Computed values

compound; symmetry; method; remark; theoretical bandgap energy [eV]; expt.
Pt₂B; P6₃/mmc; r2SCAN meta-GGA; -; 0.00; -
GaZnCuTe₃; Cm; HSE06 hybrid DFT; -; 1.11; -
CdMg₂O₃; Cmc2₁; HSE06 hybrid DFT; -; 3.41; -
cadmium cyanamide (CdCN₂); R3̄m; DD-RSH-CAM with spin-orbit coupling; -; 4.57; -
BaSn2; P-3m1; r2SCAN meta-GGA; -; 0.00; -
Sn₂Hg₃Ag₄Se₉; P1; r2SCAN+rVV10; -; 0.52; -
VSrS₃; Cmc2₁; HSE06 hybrid DFT; -; 1.93; -
TaHf₃N₂; Cmcm; r2SCAN meta-GGA; -; 0.00; -
V2WMo; F-43m; r2SCAN meta-GGA; -; 0.00; -
ordered Mg₀.₅Cd₀.₅GeP₂; I4̄; evGW0; -; 2.32; -
Sc₃YS₆; R3̄; DD-RSH-CAM with spin-orbit coupling; -; 3.37; -
GaAlN2; Pna21; rev-vdW-DF2; -; 2.97; -
bismuth sulfide (Bi₂S₃); P2₁/c; r2SCAN+rVV10; -; 0.90; Bi2S3 (Pnma): band gap = 1.3 eV (298 K)
NbV5; P-3m1; r2SCAN meta-GGA; -; 0.00; -
BaSn(PO4)2; C2/m; DD-r2SCANH with spin-orbit coupling; -; 8.21; optical gap = 3.65 eV (UV absorption edge, UV-Vis absorption)
Sn₄InAg₃Ba₂; P4̄m2; r2SCAN meta-GGA; -; 0.00; -
TlKSiSe₃; C2/m; G0W0 with spin-orbit coupling; -; 3.09; -
Ag2InGaSe4; I-4; HSE06 hybrid DFT; -; 1.16; AgGa0.5In0.5Se2 (alloy, I-42d): band gap = 1.4 eV (optical transmission edge)
TiNaF₄; Pbcn; r2SCAN+U; -; 2.29; -
ilmenite-type sodium niobate; R3̄; DD-r2SCANH with spin-orbit coupling; -; 6.90; NaNbO3 (Pbcm): band gap = 3.28 eV (approximate)
RuSbS; P2₁/c; r2SCAN+rVV10; -; 1.07; -
CuIn2AsTe2; Imm2; HSE06 hybrid DFT; -; 0.50; -
perovskite neodymium scandate; -; HSE06 hybrid DFT; 4f levels left out; 6.15; NdScO3 (Pnma): optical gap = 5.52 eV (extrapolated as a direct edge, at an unstated temperature, by spectroscopic ellipsometry, on a film)
CuCd2AlS4; I-4; r2SCAN meta-GGA; -; 1.33; -